First-principles data

TiCs2Cl3Br3 (R3m), at 3 GPa | PBEsol | static dielectric constant 8
Sn5Ge3 (P-43m) | LDA | calculated band gap 0.0 eV
BiKTe2 (R-3m), -0.8% biaxial strain in the (0001) plane | PBE | volume 38 Å³/atom
Pb2MgS2Se (Immm) | LDA | formation energy -0.8 eV/atom
ScNbH2 (Pmmm), +0.8% uniaxial strain along [100] | PBE | volume 12 Å³/atom
SrNb2C2 (P2/m), +2% biaxial strain in the (010) plane, other dimensions held | r²SCAN | calculated band gap 0.0 eV
wurtzite InAs (P63mc), +1% biaxial strain in the (11-20) plane | PET-OMat-S (machine-learned potential) (remark: without LO-TO splitting) | highest zone-center phonon 196 cm-1 [experimental value: InAs (P63mc): highest zone-centre phonon 217.2 cm⁻¹ (nanostructure, 78 K, Raman scattering)]
hafnium disulphide, free-standing 2D crystal | PBE | electron effective mass 0.44 m_e
Sn3GeSi2N8 (Pm), -2.4% biaxial strain in the (001) plane | PBEsol (remark: doubtful) | hole mass (harmonic mean over directions) 1.760 m_e
MoTi2ZrN4 (P4/mmm) | MACE-MPA-0 (machine-learned potential) (remark: without LO-TO splitting) | highest zone-center phonon 509 cm-1
Zn4S2SeTe (P1), P1 order with 58% unlike pairs | PET-OMat-S (machine-learned potential) | shear modulus (Hill average) 27.57 GPa | Young's modulus (Hill average) 71.15 GPa | highest zone-centre vibration of the computed cell 290.6 cm⁻¹ | energy relative to the Cm order 5.702 meV/atom
BNO4 (I-4) | PBE | calculated band gap 6.5 eV